{"formula": "scheelite-type calcium selenate", "xc": "SCAN", "remark": "doubtful", "hole mass (harmonic mean over directions) [m_e]": 5.941}
{"formula": "CoW", "sg": "Pm-3m", "xc": "HSE", "remark": "not the ground state", "net moment [μB/atom]": 1.22}
{"formula": "cubic Ir₇In", "sg": "No. 225", "xc": "r²SCAN", "bulk modulus [GPa]": 327}
{"formula": "monoclinic MgCu₂SiS₂TeSe", "sg": "No. 9", "xc": "HSE", "computed band gap [eV]": 0.00}
{"formula": "tetragonal In₃Se", "sg": "No. 139", "xc": "HSEsol", "volume [Å³/atom]": 25.4}
{"formula": "monoclinic CoAsS (cobalt arsenic sulfide)", "sg": "No. 10", "xc": "revTPSS", "density of states within about 0.2 eV of the Fermi level [states/eV per atom]": 0.478}
{"formula": "cubic perovskite potassium tantalum oxide", "case": "optimized from Pm-3m input geometry", "xc": "optB88-vdW", "Poisson's ratio (Hill average)": 0.229, "longitudinal speed of sound in a polycrystal [km/s]": 7.269, "transverse speed of sound in a polycrystal [km/s]": 4.311, "elastic Debye temperature [K]": 605.4, "experimental value": "Poisson's ratio 0.27, Debye temperature 594 K (cubic perovskite, from elastic constants, low-temperature limit)"}
{"formula": "orthorhombic Ni₂AgCu₆Sn₃", "sg": "No. 44", "case": "P = 10 GPa", "xc": "r²SCAN", "density of states within about 0.4 eV of the Fermi level [states/eV per atom]": 0.351}
{"formula": "Pt2Si", "sg": "P63/mmc", "xc": "GGA-PBEsol", "volume [Å³/atom]": 14.6, "experimental value": "Pt2Si (I4/mmm): volume 15.49 Å³/atom (diffraction)"}
{"formula": "monoclinic Y₄SnTe₄", "sg": "No. 12", "xc": "GGA-PBEsol", "energy of formation [eV/atom]": -1.30}
{"formula": "ScGa2N3", "sg": "Amm2", "xc": "HLE16", "hole mass (harmonic mean over directions) [m_e]": 0.349}
{"formula": "orthorhombic SnSi₆C₃Ge₄", "sg": "No. 44", "xc": "PET-OMAD-S (machine-learned potential)", "bulk modulus [GPa]": 109}
{"formula": "orthorhombic Y₃Ni₄Si₄", "sg": "No. 71", "xc": "GGA-PBE", "lattice constant a [Å]": 4.029, "lattice constant b [Å]": 6.583, "lattice constant c [Å]": 13.28}
{"formula": "monoclinic C₅H₄N₂O₂", "sg": "No. 11", "case": "ε = -3% along [010], all other strain components zero", "xc": "DD-RSH-CAM", "computed smallest direct gap [eV]": 6.502}
{"formula": "Sb4Se4TeS", "sg": "C2/m", "xc": "r²SCAN+rVV10", "volume [Å³/atom]": 27.7}
{"formula": "trigonal FeCo₉Pt₂", "sg": "No. 156", "case": "+1% (11-20) biaxial strain", "xc": "GGA-PBEsol", "density of states within about 0.4 eV of the Fermi level [states/eV per atom]": 0.980, "spin polarisation near the Fermi level [%]": -53.52, "largest spin moment on one atom [μB]": 2.668, "energy relative to the unstrained cell [meV/atom]": 3.112, "mean in-plane stress, positive in tension [GPa]": 4.111}